{"formula": "Cs2Ag2TiTe4", "sg": "C222", "case": "neutral Ag vacancy", "xc": "r²SCAN+rVV10", "change of the net moment by a vacancy [μB]": 0.00}
{"formula": "ZrTi4N", "sg": "C2/c", "case": "dilute Y solute", "xc": "DFT (r2SCAN)", "heat of solution of Y [eV]": 0.75, "heat of solution of Y at saturation [eV]": 0.75, "change of volume by one atom of Y [Å³]": 4.9}
{"formula": "strontium zinc silicide (Sr2ZnSi)", "sg": "P21/m", "xc": "DFT (r2SCAN)", "density [g/cm³]": 3.78, "energy above competing phases [meV/atom]": 30, "cohesive energy [eV/atom]": 2.83, "states at Fermi level [per eV per atom]": 0.10}
{"formula": "lead zirconium oxide (PbZrO3)", "sg": "Amm2", "xc": "DFT (r2SCAN)", "volume [Å³ per atom]": 14.7, "expt.": "volume = 14.36 Å³/atom (diffraction)"}
{"formula": "Hg3TeSe2", "sg": "Cc", "xc": "DFT (r2SCAN)", "volume [Å³ per atom]": 31.4}
{"formula": "thorium niobium germanide (ThNbGe2)", "sg": "Pnma", "xc": "r²SCAN+rVV10", "net magnetic moment [μB per atom]": 0.00}
{"formula": "strontium rhodium antimonide (SrRh6Sb4)", "sg": "P-6m2", "xc": "DFT (r2SCAN)", "density [g/cm³]": 9.76, "energy above competing phases [meV/atom]": -13, "cohesive energy [eV/atom]": 4.66, "states at Fermi level [per eV per atom]": 0.53}
{"formula": "Ag2Al2Te3S", "sg": "C2", "xc": "the study of doping limits (r²SCAN+rVV10, against HSE06's band edges)", "n-type doping limit below the conduction-band bottom [eV]": 1.023, "p-type doping limit above the valence-band top [eV]": -0.03}
{"formula": "NdCu2Ge2", "sg": "I4/mmm", "xc": "DFT (r2SCAN)", "volume [Å³ per atom]": 17.4}
{"formula": "dicobalt germanide (Co2Ge)", "sg": "Pnma", "case": "(013) slab", "xc": "DFT (r2SCAN)", "surface energy [J/m²]": 1.40}
{"formula": "B2CS", "sg": "P-4m2", "xc": "r²SCAN+rVV10", "net magnetic moment [μB per atom]": 0.00}
{"formula": "Ga3O3(AsO4)", "sg": "R3m", "xc": "hybrid DFT (HSE06)", "calculated least direct gap [eV]": 4.68}
{"formula": "strontium yttrium aluminum oxide (SrYAl3O7)", "sg": "Cmm2", "xc": "DFT (r2SCAN)", "formation energy [eV per atom]": -3.44}
{"formula": "cadmium platinum rhodium oxide (CdPtRh2O6)", "sg": "Cmmm", "xc": "DFT (r2SCAN)", "calculated band gap [eV]": 0.00}
{"formula": "CuScSeS", "sg": "C2/m", "xc": "r²SCAN+rVV10", "calculated band gap [eV]": 0.95}
{"formula": "barium strontium cobalt oxide (BaSrCo2O6)", "sg": "P-6m2", "xc": "DFT (r2SCAN)", "density [g/cm³]": 5.87, "energy above competing phases [meV/atom]": 16, "cohesive energy [eV/atom]": 5.06, "states at Fermi level [per eV per atom]": 0.40}
{"formula": "β-silver aluminum oxide", "xc": "hybrid DFT (HSE06)", "net magnetic moment [μB per atom]": 0.00}
{"formula": "magnesium metagermanate ilmenite", "xc": "r²SCAN, averaged at 300 K, over all directions", "mean hole mass [mₑ]": 3.52}
{"formula": "copper gallium bismuth phosphide (CuGa15Bi8P8)", "sg": "C2", "xc": "hybrid DFT (HSE06)", "calculated band gap [eV]": 0.00}
{"formula": "Ag2ZnSnSe3S", "sg": "Cm", "xc": "r²SCAN+rVV10", "share of the equilibrium shape on its main form of face [%]": 17}
{"formula": "In3SbO7", "sg": "Pnma", "case": "NM calculation", "xc": "hybrid DFT (HSE06)", "calculated least direct gap [eV]": 2.58, "density [g/cm³]": 7.20}
{"formula": "intermetallic Nb8Zn", "sg": "I4/mmm", "xc": "DFT (r2SCAN)", "volume [Å³ per atom]": 17.6}
{"formula": "Pb4SnTeS4", "sg": "R3m", "xc": "hybrid DFT (HSE06)", "calculated band gap [eV]": 0.68}
{"formula": "lithium iron aluminum oxide (Li3FeAl2O6)", "sg": "C2/m", "xc": "hybrid DFT (HSE06)", "calculated least direct gap [eV]": 3.83}
{"formula": "intermetallic YIrSn", "sg": "Pnma", "xc": "DFT (r2SCAN)", "formation energy [eV per atom]": -0.91}
{"formula": "cerium palladium arsenide (CePd5As)", "sg": "R-3", "xc": "DFT (r2SCAN)", "largest atomic moment [μB]": 0.88, "magnetisation [T]": 0.00, "size of the spin polarisation at Fermi level [%]": 0.00}
{"formula": "thulium pentaphosphide (TmP5)", "sg": "P21/m", "xc": "r²SCAN+rVV10", "hole mass in the heaviest direction [mₑ]": 1.27, "holes' distance to the next band at their edge [eV]": 0.25, "holes' least distance to the next band, among the states near their edge [eV]": 0.18, "distance from the holes' edge to the other spin's [eV]": 0.00}
{"formula": "La8ZrTi7Sb8O48", "sg": "P312", "xc": "hybrid DFT (HSE06)", "calculated band gap [eV]": 4.76}
{"formula": "dipotassium oxalate (K2C2O4)", "sg": "P21/c", "xc": "r²SCAN+rVV10", "formation energy [eV per atom]": -1.72, "expt.": "K2C2O4 (phase not stated): formation enthalpy = -1346 kJ/mol, or -1.7438 eV/atom (298 K)"}
{"formula": "Ti2InN", "sg": "P63/mmc", "case": "face: (0 0 1), rich: In", "xc": "DFT (r2SCAN)", "surface energy of the lowest termination of (001) at the In-rich limit [J/m²]": 0.94, "work function of the lowest termination of (001) at the In-rich limit [eV]": 3.90}
{"formula": "silver magnesium gallium sulfide (AgMg2GaS4)", "sg": "Pmn21", "case": "(100) slab", "xc": "DFT (r2SCAN)", "surface energy [J/m²]": 0.56}
{"formula": "iron silicide (Fe5Si)", "sg": "P-3m1", "xc": "DFT (r2SCAN)", "remark": "51% if the elements aren't told apart", "share of the equilibrium shape on its main form of face [%]": 29}